DFT results

* B2 CoAl, pressurized to 10 GPa: r²SCAN volume 10.7 A^3/atom
* ordered Cd0.25Zn0.75Se [Cm]: DFT-LDA volume 22.8 A^3/atom
* anti-La2O3-type Mg3Sb2: GW (G0W0@LDA) theoretical direct band gap 1.621 eV
* rock-salt SrS [Fm-3m]: PBE+D3(BJ) volume 26.9 A^3/atom; vs expt.: volume 27.14 Å³/atom (diffraction)
* CsCl-type IrAl: r²SCAN (remark: doubtful) density of states within about 0.2 eV of the Fermi energy 0.206 states/eV per atom
* NaCl-type LiI, +2% axial strain in the [001] direction: MACE-MPA-0 (machine-learned potential) (remark: without LO-TO splitting) maximum zone-center phonon frequency (no LO-TO splitting) 107 cm^-1; vs expt.: LiI (Fm-3m): highest zone-centre phonon 144 cm⁻¹ (film, far-infrared transmission)
* TaVMoC2 [R3m]: PET-OMat-S (machine-learned potential) (remark: without LO-TO splitting) maximum zone-center phonon frequency (no LO-TO splitting) 664 cm^-1
* ZrGeC2 [P3m1]: PET-OMAD-S (machine-learned potential) bulk modulus B0 148 GPa